{"formula": "EuGeN2", "sg": "P3m1", "case": "in the EuSiN2 lattice", "xc": "SCAN", "remark": "doubtful", "average DOS within approximately ±0.2 eV of the Fermi level [states/eV per atom]": 0.317, "spin polarization P close to the Fermi level [%]": 89.87}
{"formula": "MoReSe4", "sg": "Cm", "xc": "r²SCAN+rVV10", "average DOS within approximately ±0.2 eV of the Fermi level [states/eV per atom]": 0.416}
{"formula": "ordered Na0.5Li0.5Te", "sg": "P63/mmc", "case": "(0001)-plane biaxial strain: -0.75%", "xc": "PBEsol+D3(BJ)", "remark": "doubtful", "average DOS within approximately ±0.2 eV of the Fermi level [states/eV per atom]": 0.070}
{"formula": "1T-TiSe2", "case": "pressure: 1.5 GPa", "xc": "PBE+D3(BJ)", "average DOS within approximately ±0.2 eV of the Fermi level [states/eV per atom]": 0.315, "mean carrier speed at the Fermi energy [10⁵ m/s]": 4.418}
{"formula": "ScTaPd6", "sg": "P4/mmm", "case": "uniaxially strained by +1.5% along [001]", "xc": "DFT (PBEsol)", "remark": "doubtful", "average DOS within approximately ±0.2 eV of the Fermi level [states/eV per atom]": 0.222}
{"formula": "Na3Sb", "sg": "Pmm2", "case": "at 2 GPa", "xc": "DFT (r2SCAN)", "remark": "doubtful", "average DOS within approximately ±0.2 eV of the Fermi level [states/eV per atom]": 0.190, "mean carrier speed at the Fermi energy [10⁵ m/s]": 7.521}
{"formula": "LiAlPI", "sg": "P63mc", "case": "(0001)-plane biaxial strain: +1%", "xc": "PBE+D3", "remark": "doubtful", "average DOS within approximately ±0.2 eV of the Fermi level [states/eV per atom]": 0.154}
{"formula": "TaNbCN", "sg": "P3m1", "case": "(11-20)-plane biaxial strain: +2.4%", "xc": "MS2", "average DOS within approximately ±0.2 eV of the Fermi level [states/eV per atom]": 0.584}
{"formula": "VMoN2", "sg": "P-6m2", "xc": "MS2", "average DOS within approximately ±0.2 eV of the Fermi level [states/eV per atom]": 0.482, "mean carrier speed at the Fermi energy [10⁵ m/s]": 4.296}
{"formula": "Hf2ZrSe4Te2", "sg": "P3m1", "xc": "DFT (r2SCAN)", "average DOS within approximately ±0.2 eV of the Fermi level [states/eV per atom]": 0.178}
{"formula": "AuGaAl2Sb4", "sg": "Cm", "xc": "DFT (r2SCAN)", "average DOS within approximately ±0.2 eV of the Fermi level [states/eV per atom]": 0.374}
{"formula": "B2 YZn", "sg": "Pm-3m", "xc": "DFT (PBE)", "average DOS within approximately ±0.2 eV of the Fermi level [states/eV per atom]": 1.133, "mean carrier speed at the Fermi energy [10⁵ m/s]": 3.030, "Voigt–Reuss–Hill shear modulus [GPa]": 32.19, "VRH Young's modulus [GPa]": 81.79, "single-crystal elastic constant C11 [GPa]": 88.46, "single-crystal elastic constant C12 [GPa]": 44.90, "experiment": "C11 99.7 GPa (single crystal, single-crystal measurement), C12 46.5 GPa (single crystal, single-crystal measurement)"}
{"formula": "Re2VS4Se2", "case": "2D slab", "xc": "DFT (PBE)", "average DOS within approximately ±0.2 eV of the Fermi level [states/eV per atom]": 0.405}
{"formula": "Ru2PtCuAl2", "sg": "P4/mmm", "xc": "DFT (r2SCAN)", "remark": "doubtful: the average over energy may be far from the value at the Fermi level itself, and can even change the other way", "average DOS within approximately ±0.2 eV of the Fermi level [states/eV per atom]": 0.884}
{"formula": "ordered Ta0.75Nb0.25S2", "case": "2D slab, in-plane ε_xx = ε_yy = +3%", "xc": "DFT (LDA)", "average DOS within approximately ±0.2 eV of the Fermi level [states/eV per atom]": 0.713, "E(ε) − E(0) [meV/atom]": 25.47, "mean normal membrane stress (tension positive) [N/m]": 4.400}
{"formula": "BiSc2InN4", "sg": "P4/mmm", "case": "(001)-plane biaxial strain: +1%", "xc": "DFT (PBEsol)", "average DOS within approximately ±0.2 eV of the Fermi level [states/eV per atom]": 0.135, "E(ε) − E(0) [meV/atom]": 2.567, "half-trace of the in-plane stress tensor (compression negative) [GPa]": 3.362}
{"formula": "ordered Ta0.5Nb0.5C", "sg": "R-3m", "xc": "DFT (PBE)", "average DOS within approximately ±0.2 eV of the Fermi level [states/eV per atom]": 0.348, "mean carrier speed at the Fermi energy [10⁵ m/s]": 7.329}
{"formula": "Cd4Se3S", "sg": "Pm-3m", "xc": "DFT (LDA)", "remark": "doubtful", "average DOS within approximately ±0.2 eV of the Fermi level [states/eV per atom]": 0.192}
{"formula": "HfGeSi", "sg": "Fdd2", "case": "at 1.5 GPa", "xc": "DFT (r2SCAN)", "average DOS within approximately ±0.2 eV of the Fermi level [states/eV per atom]": 0.289}
{"formula": "AuAg2Bi2", "sg": "Cmce", "case": "pressure: 2 GPa", "xc": "DFT (PBEsol)", "average DOS within approximately ±0.2 eV of the Fermi level [states/eV per atom]": 0.407}
{"formula": "TaSSe", "case": "2D slab, in the MoSSe lattice", "xc": "DFT (PBEsol)", "average DOS within approximately ±0.2 eV of the Fermi level [states/eV per atom]": 0.876}
{"formula": "FeHI", "sg": "P63/mmc", "xc": "DFT (LDA)", "remark": "not the ground state", "average DOS within approximately ±0.2 eV of the Fermi level [states/eV per atom]": 0.920, "spin polarization P close to the Fermi level [%]": -71.38, "maximum local spin moment [μ_B]": 2.201}
{"formula": "CrMnP2", "sg": "P-3m1", "case": "in the CrMnAs2 lattice", "xc": "DFT (r2SCAN)", "average DOS within approximately ±0.2 eV of the Fermi level [states/eV per atom]": 0.424, "mean carrier speed at the Fermi energy [10⁵ m/s]": 4.923, "spin polarization P close to the Fermi level [%]": 25.78, "maximum local spin moment [μ_B]": 3.668}
{"formula": "α-SnO", "sg": "P4/nmm", "case": "(001)-plane biaxial strain: -1.5%", "xc": "rSCAN", "average DOS within approximately ±0.2 eV of the Fermi level [states/eV per atom]": 0.043}
{"formula": "HfMoN2", "sg": "Pnnm", "case": "+0.5% uniaxial strain along [010]", "xc": "DFT (PBEsol)", "average DOS within approximately ±0.2 eV of the Fermi level [states/eV per atom]": 0.414, "E(ε) − E(0) [meV/atom]": 0.453, "uniaxial stress (+ tensile, − compressive) [GPa]": 3.155}
{"formula": "Cd3B2Ge3C2", "sg": "P-6m2", "xc": "DFT (LDA)", "average DOS within approximately ±0.2 eV of the Fermi level [states/eV per atom]": 0.340}
{"formula": "IrOS", "sg": "Cmmm", "xc": "PBE+U", "average DOS within approximately ±0.2 eV of the Fermi level [states/eV per atom]": 0.585}
{"formula": "ZrWS2", "sg": "Pmm2", "case": "-3% uniaxial strain along [010], other dimensions held", "xc": "DFT (PBE)", "average DOS within approximately ±0.2 eV of the Fermi level [states/eV per atom]": 0.497, "mean carrier speed at the Fermi energy [10⁵ m/s]": 4.862, "uniaxial stress (+ tensile, − compressive) [GPa]": -10.69}
{"formula": "ZnSiN2", "sg": "P-6m2", "xc": "r²SCAN+D3(BJ)", "average DOS within approximately ±0.2 eV of the Fermi level [states/eV per atom]": 0.253, "mean carrier speed at the Fermi energy [10⁵ m/s]": 5.163}
{"formula": "Ta3Ge4Si2", "sg": "C2", "case": "shear strain of +0.75% between the [010] and [001] directions", "xc": "DFT (r2SCAN)", "average DOS within approximately ±0.2 eV of the Fermi level [states/eV per atom]": 0.360, "E(ε) − E(0) [meV/atom]": 0.341, "shear stress σ_s [GPa]": 0.949}
{"formula": "Ag3Cu3In2", "sg": "Pm", "xc": "DFT (r2SCAN)", "average DOS within approximately ±0.2 eV of the Fermi level [states/eV per atom]": 0.278}
{"formula": "CrMnSe2", "sg": "P4/mmm", "xc": "DFT (r2SCAN)", "average DOS within approximately ±0.2 eV of the Fermi level [states/eV per atom]": 0.256, "mean carrier speed at the Fermi energy [10⁵ m/s]": 5.879, "spin polarization P close to the Fermi level [%]": 91.23, "maximum local spin moment [μ_B]": 4.498}